Calculations on hafnium germanate (HfGeO₄) (space group C2/m, monoclinic) with DFT (PBEsol) (remark: doubtful: two programs disagree under PBEsol) yield a formation enthalpy of -2.6 eV atom⁻¹.

Calculations on rubidium hexachlorostannate (Rb₂SnCl₆) (space group Fm3̄m, cubic) (in the K₂SnCl₆ lattice) with DFT (r2SCAN) yield a calculated minimum direct band gap of 2.985 eV. In the lab, unstrained Rb2SnCl6 (Fm-3m) shows an optical gap of 4.42 eV (powder, diffuse reflectance).